GGA-PBEsol predicts that CdMgS₃Zn [No. 20] has an incompressibility of 65 GPa.
GGA-PBE predicts that a (010)-oriented surface of ordered Zr₀.₂₅Ti₀.₇₅N [No. 12] (thickness t = 6.1 Å) has an electron work function of 3.13 eV.
GGA-PBE gives a substitutional P impurity at the Si site (PSi) (site 2 of 3) in Ge₁₁Si₃ [No. 8] (1/9 substitution) (remark: doubtful) a substitutional energy of 0.27 eV.
r²SCAN predicts that AsNiSe [No. 198] has a DOS within ~0.4 eV of EF of 0.478 states/eV per atom.
GGA-PBEsol gives Ag₂CoSn [No. 129] a lattice constant a of 4.077 Å, a lattice parameter c of 7.693 Å, a ρ_calc of 10.22 g/cm^3, a mean NN distance of 2.687 Å and a separation of the closest pair of atoms of 2.574 Å.
r²SCAN predicts that BiLa₂O₂ [No. 139] has a DOS within ~0.4 eV of EF of 0.162 states/eV per atom.
GGA-PBE gives a neutral Sb-on-As antisite (SbAs) in As₂BiO₁₀Sb [No. 2] (relative to the pure elements, supercell of 28 atoms) a formation energy of 0.42 eV.
GGA-PBEsol predicts that a substitutional Sr impurity at the Ba site (SrBa) in Ba₃P [No. 162] (1/18 substitution) has a DOS within ~0.4 eV of EF of 1.330 states/eV per atom.
LDA gives an isolated sheet of Bi₂SeTe₂ [No. 166] (2 monolayers) an E_vac − E_CBM of 4.88 eV.
r²SCAN predicts that the (010) surface of Ge2Sb2Te5 [Cm] (9.0 Å film) (remark: doubtful) has an electron work function of 4.69 eV. Measurements on Ge2Sb2Te5 (metastable rock salt, Fm-3m) find a work function of 5.1 eV (film, (111) face, laser photoemission).
GGA-PBEsol gives Hf substituting for Ti (site 1 of 3) in TiMoN2 [P-6] (11.1% Hf) a DOS within ~0.4 eV of EF of 0.193 states/eV per atom.
r²SCAN gives Hf₃N₆O₂SZr₃ [No. 8] an average volume per atom of 12.7 Å^3/atom.
HSE06@PBE predicts that a neutral Hf vacancy (next to 4 S and 2 Se) in a sheet of HfSSe (27-atom cell) (remark: doubtful) has an ionization potential (IP) of 6.68 eV.
rVV10 predicts that a sheet of FePTe3 has an ionization potential (IP) of 4.88 eV.
r2SCAN+rVV10 predicts that an isolated sheet of BiSb₅Se₃Te₆ [No. 8] (2 monolayers) (remark: doubtful) has an E_vac − E_CBM of 4.42 eV.
LDA gives a (112̄0)-oriented surface of BiLi₂NbO₆ [No. 148] (thickness t = 5.1 Å) an E_vac − E_CBM of 5.79 eV.
GGA-PBE gives a (100)-oriented surface of MoSi₆W₂ [No. 69] (thickness t = 9.1 Å) an electron work function of 4.32 eV.
MS2 gives a (010)-oriented surface of AlGa₂P₃ [No. 44] (thickness t = 5.8 Å) a calculated energy band gap of 0.61 eV.
GGA-PBEsol gives a (110)-oriented surface of CuAu-type NiPt (thickness t = 9.5 Å) a surface formation energy of 2.43 J/m².
GGA-PBEsol gives a (112̄0)-oriented surface of ordered In₀.₅Ga₀.₅P₀.₅As₀.₅ [No. 156] (thickness t = 8.1 Å) a mean NN distance of 2.422 Å, a film thickness (nucleus to nucleus) of 7.013 Å and a separation of the closest pair of atoms of 2.327 Å.
GGA-PBEsol predicts that CoScSn [No. 69] has a heat of formation of -0.34 eV/atom.
GGA-PBEsol gives a substitutional Te impurity at the Br site (TeBr) in wurtzite AgBr [No. 186] (1/24 substitution) (remark: doubtful) a total spin magnetic moment of the cell of 0.326 μ_B and a maximum site-projected spin moment of 0.050 μ_B.
SevenNet-0 (machine-learned potential) predicts that ordered AlW₀.₅Mo₁.₅ [No. 10] has a G_VRH of 19.56 GPa, a Young's modulus E in the Hill approximation of 56.81 GPa, a Γ-point frequency of the computational cell's topmost phonon branch of 289.3 cm⁻¹, a polycrystalline Poisson's ratio ν (Hill average) of 0.452, a polycrystalline longitudinal sound velocity of 4.922 km/s and a polycrystalline shear wave velocity of 1.456 km/s.
rev-vdW-DF2 gives an isolated sheet of ordered Sn₀.₅Ge₀.₅Se [No. 26] (thickness 1 layer) (remark: doubtful) an ionization potential (IP) of 4.88 eV.